r2SCAN meta-GGA predicts that B2 RuTi (space group Pm-3m) has an electron-phonon coupling constant λ of 0.129 and an electronic MFP λe (T = 300 K) of 37.11 nm.

DFT (PBEsol) predicts that CuAu-ordered Ga2PAs (space group P-4m2) (-3% biaxial strain in the (001) plane) has a calculated bandgap energy of 0.80 eV. Measurements on unstrained Ga2PAs (alloy, F-43m) find a band gap of 2.0 eV (300 K).

DFT (PBEsol) gives NaLi3Te2 (space group Pn-3m, cubic) a birefringence (ne − no) of 0.000.

EAM (force field) predicts that TaWMoAl (space group F-43m, cubic) has a lowest optical-branch frequency at the BZ center (negative for an imaginary mode) of 148.6 cm^-1.